{"compound": "zinc beryllium telluride (ZnBe₂Te₃)", "space_group": "Cc", "method": "r2SCAN meta-GGA", "remark": "signs depend on the cell's orientation", "piezoelectric coefficient d11 [pC/N]": 1.6, "piezoelectric coefficient d12 [pC/N]": -1.6, "piezoelectric coefficient d13 [pC/N]": 0.0, "piezoelectric coefficient d15 [pC/N]": 2.2, "piezoelectric coefficient d24 [pC/N]": 2.0, "piezoelectric coefficient d26 [pC/N]": -3.0}
{"compound": "FeCo intermetallic", "space_group": "Fd3̄m", "method": "r2SCAN meta-GGA", "slope of ω(P) for the highest-energy phonon [cm-1/GPa]": 2.3, "mode Grüneisen parameter γ of the highest optical phonon": 1.72, "γ_min for phonon modes with ω ≥ 50 cm-1": 1.72, "K [GPa]": 201, "measured": "FeCo (Pm-3m): bulk modulus = 188 GPa (300 K)"}
{"compound": "silver cadmium oxide (Ag₂CdO₄)", "space_group": "I4₁/a", "system": "at 300 K", "method": "r2SCAN meta-GGA", "50% quantile of the κ_L-weighted phonon frequency distribution for a 100 nm grain size [cm^-1]": 71, "90% quantile of the κ_L-weighted phonon frequency distribution for a 100 nm grain size [cm^-1]": 230}
{"compound": "Ca2ZrSnO6", "space_group": "R3", "method": "r2SCAN meta-GGA", "ε_∞": 3.96, "ionic dielectric constant": 13.6, "refractive index n": 1.99, "Δn": 0.028, "R (below E_g)": 0.110, "α_el [Å³ per formula unit]": 15.4}